Computed values

[DFT (LDA)] CaIn2PbCl6 (R3) (remark: doubtful: it includes the strain energy of another functional's geometry): formation energy per atom = -1.48 eV per atom
[r²SCAN+D3(BJ)+SOC] Hf₃STe₄Se (P1, triclinic) (remark: doubtful: it includes the strain energy of another functional's geometry): formation energy per atom = -1.21 eV per atom
[PET-OMAD-S (machine-learned potential)] In₂Al₂PAs₃ (R3m, rhombohedral): formation energy per atom = -0.31 eV per atom
[GFN1-xTB (tight binding)] Ge₃Si₁₁ (R3m, rhombohedral): computed energy band gap = 0.40 eV
[SevenNet-l3i5 (machine-learned potential)] Rb₆OTe₂ (P-3m1, trigonal): lowest Γ-point phonon frequency excluding acoustic modes (imaginary reported as negative) = 10.36 cm⁻¹
[hybrid DFT (HSE06)] MgZn₃S₂Te₂ (C2, monoclinic), ε_[100] = +1.6%, uniaxial: lattice parameter a = 13.18 Å, cell length b = 5.801 Å, c lattice constant = 5.859 Å, mass per unit volume = 4.464 g cm⁻³, average nearest-neighbor distance = 2.458 Å, min. Te–1NN distance = 2.637 Å
[DFT-PBEsol] rutile germanium oxide, -0.75% (110) biaxial strain: computed lowest direct bandgap = 1.753 eV [expt.: unstrained GeO2 (rutile, P42/mnm): band gap = 4.6 eV (single crystal, spectroscopic ellipsometry)]
[DFT (r2SCAN)] VWMoRu (F-43m, cubic): formation energy per atom = -0.08 eV per atom
[DFT-PBEsol] Sr₆CuN (C2/m, monoclinic) (remark: without LO-TO splitting): highest optical phonon frequency at Γ = 252 cm⁻¹
[HLE17] YBiO2I2 (P4mm): computed energy band gap = 2.39 eV
[hybrid DFT (HSE06)] lithium niobate-type zinc metagermanate: V/N = 9.5 Å³/atom
[optPBE-vdW] SrPt₂ (Fd-3m, cubic): formation energy per atom = -0.92 eV per atom
[DFT (r2SCAN)] Ni3Sn-type LaAl3 (P63/mmc) (remark: doubtful): DOS within ~0.2 eV of EF = 0.288 states/eV per atom
[DFT (r2SCAN)] ZrIrAuAl (F-43m): formation energy per atom = -0.67 eV per atom
[MACE-MPA-0 (machine-learned potential)] MgRh₂NiC (P4/mmm, tetragonal), -1.6% (110) biaxial strain: lowest Γ-point phonon frequency excluding acoustic modes (imaginary reported as negative) = 69.44 cm⁻¹
[PBEsol+DMFT] Cs₂NbOF₅ (I4mm, tetragonal): largest paramagnetic-state d-shell local moment at long times = 0.031 Bohr magnetons, max. d-shell μ_inst = 1.261 Bohr magnetons